Simulation summary

| crystal | space group | method | remark | result | lab value |
|---|---|---|---|---|---|
| cubic zinc telluride | - | r2SCAN+rVV10 | - | P-wave velocity 3.88 km/s; transverse elastic wave velocity 2.10 km/s; ΘD 227 K | longitudinal speed of sound 3.8 km/s (298 K), Debye temperature 223 K (zincblende, from elastic constants, low-temperature limit) |
| LaRhO3 | Pnma | r2SCANh | - | calculated VBM–CBM gap 1.73 eV | band gap 1.35 eV |
| Cd3Cs2Te4 | Ibam | HSEsol | - | atomic volume 37.6 Å³/atom | volume 37.08 Å³/atom (diffraction) |
| Mn2BaP2 | I4/mmm | HSE06+D3 | - | G_iso 39.7 GPa; isotropic Young's modulus 97.2 GPa; Poisson's ratio of a randomly oriented polycrystal 0.224; single-crystal elastic constant C11 133 GPa; single-crystal elastic constant C12 18.4 GPa; single-crystal elastic constant C13 33.5 GPa | - |
| IrEuGe3 | I4mm | GGA-PBEsol | in its own antiferromagnetic order | magnetization M 0.00 μ_B/atom | saturation moment per atom 1.4 μB (single crystal, in a saturating field, high-field magnetization) |
| La5Si3 | I4/mcm | revPBE | - | lattice parameter a 8.056 Å; c-axis lattice parameter 14.088 Å | a = 7.95 Å |
| niobium triselenide | P2_1/m | revPBE+D3 | - | G_iso 37.3 GPa; isotropic Young's modulus 93.6 GPa; Poisson's ratio of a randomly oriented polycrystal 0.254; single-crystal elastic constant C11 92.4 GPa; single-crystal elastic constant C12 28.7 GPa; single-crystal elastic constant C13 41.1 GPa | Young's modulus 250 GPa (298 K, along chain axis, vibrating reed) |
| cerium hexaboride | Pm-3m | DFT-LDA | - | atomic volume 9.5 Å³/atom | volume 10.14 Å³/atom (298 K, diffraction) |
| Tl2TeI6 | P2_1/c | vdW-DF-cx | - | calculated VBM–CBM gap 1.39 eV | optical gap 1.47 eV (optical) |
| CuBa2TeO6 | C2/m | GGA-PBEsol | - | lattice parameter a 10.258 Å; b-axis length 5.677 Å; c-axis lattice parameter 10.153 Å; beta 107.65 ° | - |
| CuDy2BaO5 | Pnma | PBE0 | 4f levels left out | calculated VBM–CBM gap 4.55 eV | - |
| monoclinic cerium phosphate | - | revTPSS | - | spin magnetic moment of Ce 0.94 μ_B | - |
| B20 cobalt monosilicide | P2_13 | r2SCAN meta-GGA | - | lattice parameter a 4.384 Å | a = 4.447 Å (FeSi type (B20), X-ray diffraction) |
| α-samarium | - | OFR2 | - | atomic volume 33.0 Å³/atom | volume 33.12 Å³/atom (diffraction) |
| 3R-copper indium oxide | - | r2SCAN0 | - | atomic volume 13.4 Å³/atom | volume 13.60 Å³/atom (diffraction) |
| EuF3 | Pnma | r2SCAN+rVV10 | - | E_coh 5.33 eV per atom | - |